| crystal | space group | system | expt. | theory | remark | result |
|---|---|---|---|---|---|---|
| magnesium tin nitride (MgSnN2) | P3m1, No. 156 | external pressure of 4 GPa | - | PBEsol | - | volume 13.6 Å³ per atom |
| Ag | Fm-3m | - | volume 17.06 Å³/atom (diffraction) | optB88-vdW | - | volume 17.6 Å³ per atom |
| TiBiFe2O6 | R3, No. 146 | biaxial ε∥ = +1%, (0001) plane | - | PBEsol | - | density of states within about 0.2 eV of the Fermi level 0.777 states/eV per atom; largest spin moment on one atom 3.546 μB; energy relative to the unstrained cell 1.656 meV/atom; mean in-plane stress, positive in tension 2.513 GPa |
| CsGeI2Br | Pmmm, No. 47 | - | - | PBEsol | - | lattice constant a 4.333 Å; lattice constant b 5.461 Å; lattice constant c 7.949 Å; density 4.761 g/cm³; mean distance to the nearest neighbour 3.085 Å; shortest distance from I to its first shell of neighbours 2.996 Å |
| ordered Sn0.25Ge0.25Si0.5O2 | Pmmm, No. 47 | - | - | HSE06+D3(BJ) | - | computed band gap 4.27 eV |
| HFeO2 | P-1, No. 2 | - | HFeO2 (α (goethite), Pnma): ordered moment 4 μB (for Fe) | LDA | - | hole mass (harmonic mean over directions) 1.239 m_e; largest spin moment on one atom 3.841 μB |
| CoAgAl2 | P4/mmm, No. 123 | biaxial ε∥ = -1.2%, (001) plane | - | PET-OMat-S (machine-learned potential) | - | lowest optical phonon at the zone centre (negative if imaginary) 80.53 cm⁻¹ |
| Zr2NiZnAl2 | C2/m, No. 12 | biaxial ε∥ = -2%, (001) plane | - | PBE | - | density of states within about 0.2 eV of the Fermi level 0.669 states/eV per atom; energy relative to the unstrained cell 8.857 meV/atom; mean in-plane stress, positive in tension -4.569 GPa |
| Sc2RuBiO6 | R3, No. 146 | biaxial ε∥ = +0.75%, (0001) plane | - | PBEsol | - | density of states within about 0.2 eV of the Fermi level 0.488 states/eV per atom; spin polarisation near the Fermi level -97.68 %; largest spin moment on one atom 0.809 μB |
| ordered Ge0.75Si0.25 | R-3m, No. 166 | - | - | GFN1-xTB (tight binding) | doubtful: the gap is so narrow that the bands may be crossed or inverted | computed band gap 0.10 eV |
| fcc cobalt metal | - | - | saturation moment per atom 1.7 μB (fcc, bulk phase value) | r2SCAN | - | net moment 1.77 μB per atom |
| zinc-blende lead monoselenide | - | - | PbSe (rocksalt, Fm-3m): smallest direct gap 0.29 eV (300 K, direct) | LAK | - | computed smallest direct gap 1.404 eV |
| calcium difluoride (CaF2) | Fm-3m, No. 225 | - | highest zone-centre phonon 320 cm⁻¹ (fluorite, Raman spectroscopy) | AM05 | without LO-TO splitting | top optical phonon 313 cm⁻¹ |
| NaCl-type magnesium selenide | - | - | - | GLLB-SC | - | hole mass (harmonic mean over directions) 0.435 m_e |
| 3C-SiC | F-43m | -2% biaxial strain in the (001) plane | unstrained SiC (F-43m): volume 10.35 Å³/atom (diffraction) | PET-MAD-S 1.6+D3(BJ) (machine-learned potential) | - | volume 10.0 Å³ per atom |
| PbSi2C3 | P63mc | +3% biaxial strain in the (11-20) plane, other dimensions held | - | PBEsol | - | energy relative to the unstrained cell 28.61 meV/atom; mean in-plane stress, positive in tension 11.36 GPa |
| lithium bismuthate (LiBiO3) | R-3c, No. 167 | biaxial ε∥ = -3%, (0001) plane | - | SevenNet-l3i5 (machine-learned potential) | - | energy relative to the unstrained cell 13.25 meV/atom; mean in-plane stress, positive in tension -5.790 GPa |
| Na2NiO2 | I4/mmm, No. 139 | - | - | PET-OMat-S (machine-learned potential) | not the ground state | bulk modulus 46 GPa |
| C15 ScAl2 | Fd-3m, No. 227 | - | - | PW91 | - | lowest optical phonon at the zone centre (negative if imaginary) 158.8 cm⁻¹ |
| NdOBr | Cmme | +1.5% uniaxial strain along [100], other dimensions held | - | PBEsol | - | largest spin moment on one atom 2.833 μB; energy relative to the unstrained cell 1.789 meV/atom; uniaxial stress, positive in tension 2.149 GPa |
| 4H-zinc(II) sulfide | P63mc, No. 186 | initialized in the P63mc phase | ZnS (sphalerite, F-43m): refractive index 2.37 (at 589 nm); ZnS (wurtzite, P63mc): size of the birefringence 0.004 (single crystal, at 1400 nm); ZnS (zincblende, F-43m): electronic permittivity 5.14 | PBE | - | lowest optical phonon at the zone centre (negative if imaginary) 55.68 cm⁻¹; mean electronic relative permittivity 5.884; long-wavelength refractive index (mean over directions) 2.426; birefringence (extraordinary less ordinary index) 0.010 |
| GaAl6Sb7 | I-4m2, No. 119 | - | - | PBE | - | energy of formation -0.19 eV per atom |
| Sr3SnZr2O9 | Cmmm | at 12 GPa | - | PBEsol | - | volume 12.9 Å³ per atom |
| AuInSSe | R3m | - | - | LDA | - | density of states within about 0.2 eV of the Fermi level 0.510 states/eV per atom; mean Fermi velocity 5.439 10⁵ m/s |